{"compound": "tetragonal BaRh2Bi2", "space_group": "I4/mmm, No. 139", "method": "r²SCAN+rVV10", "volume [Å³/atom]": 26.1}
{"compound": "TiVMo3", "space_group": "Cmcm", "method": "r2SCAN", "volume [Å³/atom]": 15.1}
{"compound": "SrCaMgSbAs", "space_group": "Cmc21", "method": "r²SCAN+rVV10", "volume [Å³/atom]": 29.3}
{"compound": "InSn2Te3", "space_group": "Immm", "method": "r²SCAN+rVV10", "volume [Å³/atom]": 30.9}
{"compound": "rhombohedral CuVS2", "space_group": "R3m, No. 160", "method": "r2SCAN", "volume [Å³/atom]": 15.4}
{"compound": "triclinic AgPu(PO4)2", "space_group": "P-1, No. 2", "method": "r2SCAN", "volume [Å³/atom]": 14.7}
{"compound": "BiBO3", "space_group": "P2/c", "method": "r2SCAN", "volume [Å³/atom]": 13.0, "experiment": "BiBO3 (P21/c): volume = 13.07 Å³/atom (diffraction)"}
{"compound": "monoclinic Rb2CaHg2Se4", "space_group": "C2/m, No. 12", "method": "r²SCAN+rVV10", "volume [Å³/atom]": 29.7}
{"compound": "tetragonal LaCeOs2As2O2", "space_group": "P4mm, No. 99", "method": "r2SCAN", "volume [Å³/atom]": 17.7}
{"compound": "monoclinic Sr3ZnCoO6", "space_group": "C2/c, No. 15", "method": "r²SCAN+U", "volume [Å³/atom]": 12.9, "experiment": "Sr3ZnCoO6 (R-3c): volume = 13.04 Å³/atom (295 K, diffraction)"}
{"compound": "CeP2", "space_group": "P21/c", "method": "r2SCAN", "volume [Å³/atom]": 21.8}
{"compound": "bcc Tl", "method": "r2SCAN", "volume [Å³/atom]": 30.1, "experiment": "volume = 29.25 Å³/atom (diffraction)"}
{"compound": "Tl8Br4Cl3F", "space_group": "C2/m", "method": "r²SCAN+rVV10", "volume [Å³/atom]": 32.4}
{"compound": "SrCoPuO5", "space_group": "C2/c", "method": "r²SCAN+U", "volume [Å³/atom]": 15.2}
{"compound": "monoclinic C12H10CrO3S", "space_group": "P21, No. 4", "method": "r²SCAN+rVV10", "volume [Å³/atom]": 10.5}
{"compound": "tetragonal Sc5GaTe4", "space_group": "I4/m, No. 87", "method": "r2SCAN", "volume [Å³/atom]": 24.8}